Calculated properties

Formula & Symmetry & Method & Remark & Result & lab value \\
\hline
Mg₂Zn₅S₄Se₃ & R3m, no. 160 & PET-MAD-S 1.6 (machine-learned potential) & - & elastic constant C44 22.01 GPa; Poisson's ratio (Hill average) 0.312; longitudinal speed of sound in a polycrystal 4.965 km/s; transverse speed of sound in a polycrystal 2.597 km/s; elastic Debye temperature 309.6 K & - \\
LaZrPd6 & P4/mmm & MACE-MPA-0 (machine-learned potential) & - & elastic constant C44 60.74 GPa; Poisson's ratio (Hill average) 0.322; longitudinal speed of sound in a polycrystal 4.745 km/s; transverse speed of sound in a polycrystal 2.432 km/s; elastic Debye temperature 311.1 K & - \\
Ta₂Rh₂In & I4/mmm, no. 139 & MACE-MPA-0 (machine-learned potential) & - & elastic constant C44 43.35 GPa; Poisson's ratio (Hill average) 0.348; longitudinal speed of sound in a polycrystal 3.794 km/s; transverse speed of sound in a polycrystal 1.831 km/s; elastic Debye temperature 237.3 K & - \\
Ni2AgIn2 & P3m1 & MACE-MPA-0 (machine-learned potential) & - & elastic constant C44 34.56 GPa; Poisson's ratio (Hill average) 0.325; longitudinal speed of sound in a polycrystal 3.946 km/s; transverse speed of sound in a polycrystal 2.008 km/s; elastic Debye temperature 257.3 K & - \\
InGa₂AlSb₄ & P4̄2m, no. 111 & PET-MAD-S 1.6 (machine-learned potential) & - & elastic constant C44 32.11 GPa; Poisson's ratio (Hill average) 0.275; Vickers hardness (empirical estimate) 3.726 GPa; longitudinal speed of sound in a polycrystal 3.901 km/s; transverse speed of sound in a polycrystal 2.175 km/s; elastic Debye temperature 230.6 K & - \\
Ca₂InBi₅ & I4/mmm, no. 139 & PET-OMat-S (machine-learned potential) & - & elastic constant C44 13.05 GPa; Poisson's ratio (Hill average) 0.414; longitudinal speed of sound in a polycrystal 2.404 km/s; transverse speed of sound in a polycrystal 0.922 km/s; elastic Debye temperature 99.41 K & - \\
V₃In & P4/mmm, no. 123 & MACE-MPA-0 (machine-learned potential) & - & elastic constant C44 53.25 GPa; Poisson's ratio (Hill average) 0.334; longitudinal speed of sound in a polycrystal 5.340 km/s; transverse speed of sound in a polycrystal 2.665 km/s; elastic Debye temperature 358.1 K & - \\
ScRuZn₅ & P4/mmm, no. 123 & PET-OMat-S (machine-learned potential) & - & elastic constant C44 46.30 GPa; Poisson's ratio (Hill average) 0.344; longitudinal speed of sound in a polycrystal 4.215 km/s; transverse speed of sound in a polycrystal 2.057 km/s; elastic Debye temperature 266.3 K & - \\
SrCaAu₂In₂ & P3̄m1, no. 164 & PET-OMat-S (machine-learned potential) & - & elastic constant C44 18.77 GPa; Poisson's ratio (Hill average) 0.301; longitudinal speed of sound in a polycrystal 2.966 km/s; transverse speed of sound in a polycrystal 1.581 km/s; elastic Debye temperature 177.1 K & - \\
Na₆CuS₄ & P6₃mc, no. 186 & PET-OMat-S (machine-learned potential) & - & elastic constant C44 9.92 GPa; Poisson's ratio (Hill average) 0.350; longitudinal speed of sound in a polycrystal 4.481 km/s; transverse speed of sound in a polycrystal 2.153 km/s; elastic Debye temperature 259.5 K & - \\
PtPdAuGa & P4mm, no. 99 & PET-OMAD-S (machine-learned potential) & - & elastic constant C44 60.00 GPa; Poisson's ratio (Hill average) 0.382; longitudinal speed of sound in a polycrystal 3.928 km/s; transverse speed of sound in a polycrystal 1.718 km/s; elastic Debye temperature 234.1 K & - \\
Cr4AgZnTe8 & F-43m & PBEsol & - & elastic constant C44 18.63 GPa; largest spin moment on one atom 2.987 μB; Poisson's ratio (Hill average) 0.365; longitudinal speed of sound in a polycrystal 3.621 km/s; transverse speed of sound in a polycrystal 1.669 km/s; elastic Debye temperature 190.2 K & - \\
CrAuPd6 & P4/mmm & MACE-MPA-0 (machine-learned potential) & not the ground state & elastic constant C44 81.39 GPa; Poisson's ratio (Hill average) 0.334; longitudinal speed of sound in a polycrystal 4.262 km/s; transverse speed of sound in a polycrystal 2.127 km/s; elastic Debye temperature 284.4 K & - \\
Hf₈Si & I4/mmm, no. 139 & MACE-MPA-0 (machine-learned potential) & - & elastic constant C44 59.90 GPa; Poisson's ratio (Hill average) 0.363; longitudinal speed of sound in a polycrystal 3.641 km/s; transverse speed of sound in a polycrystal 1.690 km/s; elastic Debye temperature 205.7 K & - \\
CdZn3O4 & R-3m & SevenNet-0+D3(BJ) (machine-learned potential) & - & elastic constant C44 43.59 GPa; Poisson's ratio (Hill average) 0.382; longitudinal speed of sound in a polycrystal 5.737 km/s; transverse speed of sound in a polycrystal 2.510 km/s; elastic Debye temperature 382.2 K & - \\
CoIr₃ & Pm3̄m, no. 221 & PBEsol & - & elastic constant C44 250.0 GPa; Poisson's ratio (Hill average) 0.255; longitudinal speed of sound in a polycrystal 5.662 km/s; transverse speed of sound in a polycrystal 3.245 km/s; elastic Debye temperature 454.5 K & - \\
MnFePtNi₉ & P4mm, no. 99 & SevenNet-l3i5 (machine-learned potential) & - & elastic constant C44 106.7 GPa; Poisson's ratio (Hill average) 0.328; longitudinal speed of sound in a polycrystal 5.460 km/s; transverse speed of sound in a polycrystal 2.764 km/s; elastic Debye temperature 410.4 K & - \\
SbB3N2P2 & P3m1 & MACE-MPA-0 (machine-learned potential) & doubtful: it relaxed to a cell whose proportions differ from the given one's by over 8% & elastic constant C44 7.69 GPa; Poisson's ratio (Hill average) 0.347 & - \\
L12 Ni₃Ge & - & PBEsol & - & elastic constant C44 121.3 GPa; Poisson's ratio (Hill average) 0.303; longitudinal speed of sound in a polycrystal 6.084 km/s; transverse speed of sound in a polycrystal 3.234 km/s; elastic Debye temperature 484.4 K & C44 = 103 GPa (single crystal) \\
LuAgO₂ & P6₃/mmc, no. 194 & MACE-MPA-0 (machine-learned potential) & - & elastic constant C44 14.22 GPa; Poisson's ratio (Hill average) 0.347 & - \\
Ba₃La₃InO₉ & R3, no. 146 & SevenNet-l3i5 (machine-learned potential) & - & elastic constant C44 13.32 GPa; Poisson's ratio (Hill average) 0.366; longitudinal speed of sound in a polycrystal 4.588 km/s; transverse speed of sound in a polycrystal 2.108 km/s; elastic Debye temperature 263.9 K & - \\
Hf4AuAsO2 & P-6m2 & MACE-MPA-0 (machine-learned potential) & - & elastic constant C44 63.33 GPa; Poisson's ratio (Hill average) 0.380; longitudinal speed of sound in a polycrystal 3.760 km/s; transverse speed of sound in a polycrystal 1.653 km/s; elastic Debye temperature 221.2 K & - \\
Li₇Au₂ & P3̄1m, no. 162 & SevenNet-l3i5 (machine-learned potential) & - & elastic constant C44 10.97 GPa; Poisson's ratio (Hill average) 0.369; longitudinal speed of sound in a polycrystal 2.841 km/s; transverse speed of sound in a polycrystal 1.295 km/s; elastic Debye temperature 166.0 K & - \\
Sr₃Al₂O₆ & I4/mmm, no. 139 & rigid-ion Morse (force field) & - & elastic constant C44 51.04 GPa; Poisson's ratio (Hill average) 0.364; longitudinal speed of sound in a polycrystal 5.926 km/s; transverse speed of sound in a polycrystal 2.739 km/s; elastic Debye temperature 390.1 K & - \\